1. NbCuTl2S4 in Fddd, #70: r²SCAN+rVV10 net magnetic moment 0.00 μB per atom
2. Ni3SiC in Pm-3m, #221: r2SCAN meta-GGA volume 10.3 Å³ per atom
3. GaInCdTe4 in I-4, #82: HSE06 hybrid DFT calculated least direct gap 1.81 eV
4. TiCrSbO6 in P42nm, #102: r²SCAN+U bulk modulus 224 GPa
5. AgRbF5 in P21, #4: r²SCAN+rVV10 formation energy -1.69 eV per atom
6. cubic perovskite caesium magnesium fluoride: HSE06 hybrid DFT calculated least direct gap 9.01 eV, density 4.77 g/cm³, energy above competing phases 65 meV/atom
7. Sr2ZrSiO6 in Fm-3m: r2SCAN meta-GGA density 5.54 g/cm³, energy above competing phases 77 meV/atom, cohesive energy 6.46 eV/atom
8. SnAlCuS4 in I-4, #82: r2SCAN meta-GGA bulk modulus 46 GPa
9. brannerite-type manganese(II) metavanadate in C2/m, #12: r2SCAN meta-GGA volume 11.2 Å³ per atom [experimental value: volume 11.39 Å³/atom (diffraction)]
10. CrMnI4 in P2/c, #13: r²SCAN+U volume 35.9 Å³ per atom
11. ZrMgLa2O6 in Fm-3m, #225: r2SCAN meta-GGA volume 13.0 Å³ per atom
12. Al2Zr2Hf2Si in Cmmm, #65: r2SCAN meta-GGA density 7.88 g/cm³, energy above competing phases 132 meV/atom, cohesive energy 5.65 eV/atom, states at Fermi level 0.50 per eV per atom
13. Zr3N3TeF in Cmcm, #63: r²SCAN+rVV10 calculated band gap 1.36 eV
14. RbAs3F10 in Cm, #8: r2SCAN meta-GGA density 3.14 g/cm³, energy above competing phases 40 meV/atom, cohesive energy 3.67 eV/atom
15. CoFe3N in Pm-3m, #221: r2SCAN meta-GGA volume 10.7 Å³ per atom
16. ZrYLu2N4 in P4/mmm, #123: r2SCAN meta-GGA shear modulus 154 GPa, Young's modulus 367 GPa
17. PbLu3C in Pm-3m, #221: r2SCAN meta-GGA formation energy -0.69 eV per atom
18. SnVNbTi in Pmmm, #47: DFT (PBE) density 7.37 g/cm³, energy above competing phases 89 meV/atom, cohesive energy 5.34 eV/atom, states at Fermi level 1.48 per eV per atom
19. ReCs3O5 in Cmcm, #63: r²SCAN+rVV10 volume 20.9 Å³ per atom
20. α-dicesium molybdate in Pnma, #62: the Bethe-Salpeter equation (on r²SCAN's bands) binding energy of the lowest singlet exciton by the Bethe-Salpeter equation 3.072 eV, separation of the lowest singlet from the first that isn't dark 332 meV, height of the lowest singlet exciton above the lowest triplet 417.0 meV
21. CrF3 in R-3c: r²SCAN+U shear modulus 46.8 GPa, Young's modulus 103 GPa
22. A-site-ordered perovskite Fe4Cu3LaO12: PBE+U density 5.85 g/cm³
23. Os3ReLaAs12 in R-3, #148: r2SCAN meta-GGA formation energy -0.38 eV per atom
24. LuTeF in P63/mmc, #194: r²SCAN+rVV10 calculated band gap 0.74 eV